* Cu3Ag5F12 (P-62m): HSE06 calculated band gap in one spin channel 3.40 eV
* Ga9Mn2Ba (P6/mmm): r2SCAN volume per atom 18.8 Å^3/atom
* AlInBa2O5 (Imma): r2SCAN volume per atom 15.3 Å^3/atom [observed: AlInBa2O5 (P63/mmc): volume = 15.78 Å³/atom (diffraction)]
* SnGaNb4C2 (P-6m2): r2SCAN absorptive part ε2 of the interband dielectric function averaged from 800 to 2500 nm 33
* CsLi6NbO6 (R-3m): r2SCAN electron effective mass in the ab plane 3.1 mₑ, me*[001] 3.7 mₑ
* TaNi14Cu (P4/mmm): r2SCAN volume per atom 11.0 Å^3/atom
* GaK2I3 (Immm): r2SCAN non-SOC r2SCAN band gap 3.07 eV
* AuPd2Ni3Se8 (R3m): r2SCAN (remark: metallic, and in good metals electrons carry most of the heat) bulk-to-shear modulus ratio 4.52, speed of sound (longitudinal) 4.04 km/s, transverse sound velocity 1.67 km/s, average sound speed v_avg 1.89 km/s, θD 208 K, κL,min 0.56 W/(m K)
* RhCo2Mn3As3 (Amm2): r2SCAN main component Vzz of the EFG tensor at Co 0.58 ×10²¹ V/m², asymmetry parameter of the electric field gradient at Co 0.66, magnitude of the Co quadrupole coupling constant 5.91 MHz, highest nuclear quadrupole resonance frequency of cobalt 1.21 MHz, main component Vzz of the EFG tensor at Rh 1.46 ×10²¹ V/m², asymmetry parameter of the electric field gradient at Rh 0.34
* C6H4IN3 (P21/c): r2SCAN + SOC spin splitting ΔEVB 0.00 meV, spin-splitting coefficient αVB 0.00 eV Å, spin splitting ΔCB 0.00 meV, spin-splitting coefficient α for conduction electrons 0.00 eV Å
* Ga2EuSb2O7 (R32): r2SCAN mean Eu Bader volume 19.8 Å^3, mean Ga Bader volume 8.8 Å^3, mean Sb Bader volume 23.3 Å^3, mean O Bader volume 16.5 Å^3
* tetragonal Ni12P5: r2SCAN 450 nm reflectance 45 %, 550 nm reflectance 52 %, 633 nm reflectance 55 %, 650 nm reflectance 56 %